Computed values

PET-OMat-S (machine-learned potential) predicts that Fe₂IrPtNi₄ (Pmm2) (remark: without LO-TO splitting) has a highest phonon wavenumber at q = 0 (without LO–TO splitting) of 256 cm⁻¹.
MACE-MPA-0 (machine-learned potential) predicts that LaScAl₂O₆ (Imm2) (remark: without LO-TO splitting) has a highest phonon wavenumber at q = 0 (without LO–TO splitting) of 726 cm⁻¹.
optB88-vdW gives antiperovskite Y₃InC (remark: without LO-TO splitting) a highest phonon wavenumber at q = 0 (without LO–TO splitting) of 315 cm⁻¹.
PET-OMat-S (machine-learned potential) gives ordered AlP₀.₅As₀.₅ (R3m) (remark: without LO-TO splitting) a highest phonon wavenumber at q = 0 (without LO–TO splitting) of 408 cm⁻¹.
DFT-PBEsol predicts that MgZnTi₂O₆ (C2/c) (remark: without LO-TO splitting) has a highest phonon wavenumber at q = 0 (without LO–TO splitting) of 837 cm⁻¹.
MACE-MPA-0 (machine-learned potential) predicts that KAlHf₂O₆ (Amm2) (remark: without LO-TO splitting) has a highest phonon wavenumber at q = 0 (without LO–TO splitting) of 786 cm⁻¹.
PET-OMAD-S (machine-learned potential) predicts that Ta₃WS₈ (Cmmm) (remark: without LO-TO splitting) has a highest phonon wavenumber at q = 0 (without LO–TO splitting) of 460 cm⁻¹.
Stillinger-Weber (force field) gives ordered CdSe₀.₂₅Te₀.₇₅ (P3m1) (remark: without LO-TO splitting) a highest phonon wavenumber at q = 0 (without LO–TO splitting) of 235 cm⁻¹.
PET-MAD-S 1.6+D3(BJ) (machine-learned potential) predicts that ordered In₀.₅Ga₀.₅Se (R3m) ((0001) in-plane biaxial strain of +2%, no out-of-plane cell relaxation) (remark: without LO-TO splitting) has a highest phonon wavenumber at q = 0 (without LO–TO splitting) of 260 cm⁻¹.
DFT-PBE predicts that a two-dimensional structure of MoSe₂ (remark: without LO-TO splitting) has a highest phonon wavenumber at q = 0 (without LO–TO splitting) of 283 cm⁻¹.
PET-OMat-S (machine-learned potential) gives Ge2ScSbTe5 (Cm) (remark: without LO-TO splitting) a highest phonon wavenumber at q = 0 (without LO–TO splitting) of 197 cm⁻¹.
MACE-MPA-0 (machine-learned potential) predicts that Mg₂PCl (R3m) (remark: without LO-TO splitting) has a highest phonon wavenumber at q = 0 (without LO–TO splitting) of 376 cm⁻¹.
DFT (r2SCAN) gives Y₅GaN₆ (P-6m2) (remark: without LO-TO splitting) a highest phonon wavenumber at q = 0 (without LO–TO splitting) of 748 cm⁻¹.
SevenNet-l3i5+D3(BJ) (machine-learned potential) predicts that tetragonal perovskite PbTiO₃ (remark: without LO-TO splitting) has a highest phonon wavenumber at q = 0 (without LO–TO splitting) of 654 cm⁻¹. Experiment gives PbTiO3 (P4mm) a highest zone-centre phonon of 794 cm⁻¹ (tetragonal, single crystal, A1(LO3) mode, Raman).
PET-OMAD-S+D3(BJ) (machine-learned potential) gives WMoS2Te2 (P-6m2) (-1% uniaxial strain along [0001]) (remark: without LO-TO splitting) a highest phonon wavenumber at q = 0 (without LO–TO splitting) of 426 cm⁻¹.
SevenNet-0 (machine-learned potential) predicts that EuAg₃Hg₂ (Cmmm) (remark: without LO-TO splitting) has a highest phonon wavenumber at q = 0 (without LO–TO splitting) of 141 cm⁻¹.
PET-OMAD-S (machine-learned potential) predicts that RbYS2 (R-3m) (-2% biaxial strain in the (11-20) plane) (remark: without LO-TO splitting) has a highest phonon wavenumber at q = 0 (without LO–TO splitting) of 274 cm⁻¹.
SevenNet-0 (machine-learned potential) predicts that Cd₃In₂O₆ (R3m) (remark: without LO-TO splitting) has a highest phonon wavenumber at q = 0 (without LO–TO splitting) of 514 cm⁻¹.
DFT-PBEsol predicts that Sn3SeTe2 (P-3m1) (remark: without LO-TO splitting) has a highest phonon wavenumber at q = 0 (without LO–TO splitting) of 142 cm⁻¹.
MACE-MPA-0 (machine-learned potential) predicts that AgSbS₂ (R3m) (remark: without LO-TO splitting) has a highest phonon wavenumber at q = 0 (without LO–TO splitting) of 338 cm⁻¹.
AM05 predicts that alpha-NaFeO2-type SrHfN₂ (R-3m) (remark: without LO-TO splitting) has a highest phonon wavenumber at q = 0 (without LO–TO splitting) of 601 cm⁻¹.
DFT-PBE gives ordered Sc₀.₂₅In₀.₇₅N (Pm-3m) (ε_biax = -3% in the (001) plane) (remark: without LO-TO splitting) a highest phonon wavenumber at q = 0 (without LO–TO splitting) of 537 cm⁻¹.
DFT-PBEsol gives 4H-SiC (P6₃mc) (under uniaxial strain of +2.4% in the [1-100] direction) (remark: without LO-TO splitting) a highest phonon wavenumber at q = 0 (without LO–TO splitting) of 899 cm⁻¹. In the lab, unstrained SiC (3C (zinc blende), F-43m) shows a highest zone-centre phonon of 797.5 cm⁻¹ (292 K, FTIR reflectance).
MACE-MPA-0 (machine-learned potential) gives CsI (Fm-3m) (ε_biax = +1.5% in the (001) plane) (remark: without LO-TO splitting) a highest phonon wavenumber at q = 0 (without LO–TO splitting) of 69 cm⁻¹. As measured, unstrained CsI (Pm-3m) has a highest zone-centre phonon of 63.7 cm⁻¹ (give or take 1.7).
DFT-PBEsol predicts that ordered Ta₀.₅Nb₀.₅N (Imm2) (remark: without LO-TO splitting) has a highest phonon wavenumber at q = 0 (without LO–TO splitting) of 601 cm⁻¹.
PET-OMAD-S+D3(BJ) (machine-learned potential) gives ScGaAl4N6 (Cm) (remark: without LO-TO splitting) a highest phonon wavenumber at q = 0 (without LO–TO splitting) of 792 cm⁻¹.
DFT-PBEsol gives ZnSe (F-43m) (on the lattice of ZnS) (remark: without LO-TO splitting) a highest phonon wavenumber at q = 0 (without LO–TO splitting) of 269 cm⁻¹. In experiments on unstrained ZnSe (zinc blende, F-43m), the highest zone-centre phonon is 205 cm⁻¹ (powder, 300 K, Raman scattering).
PET-OMat-S (machine-learned potential) gives Al₂V₃Mo₃ (Pmm2) (remark: without LO-TO splitting) a highest phonon wavenumber at q = 0 (without LO–TO splitting) of 356 cm⁻¹.
GFN1-xTB (tight binding) predicts that InGa₅P₆ (P3m1) (remark: without LO-TO splitting) has a highest phonon wavenumber at q = 0 (without LO–TO splitting) of 368 cm⁻¹.
DFT-PBE gives Si₂P₂O (Cmc2₁) (remark: without LO-TO splitting) a highest phonon wavenumber at q = 0 (without LO–TO splitting) of 866 cm⁻¹.
PET-OMat-S (machine-learned potential) predicts that PdNi₃Ge₂Si₂ (Pm) (remark: without LO-TO splitting) has a highest phonon wavenumber at q = 0 (without LO–TO splitting) of 390 cm⁻¹.
DFT (r2SCAN) predicts that MgIn₂HfO₆ (P-3m1) (remark: without LO-TO splitting) has a highest phonon wavenumber at q = 0 (without LO–TO splitting) of 687 cm⁻¹.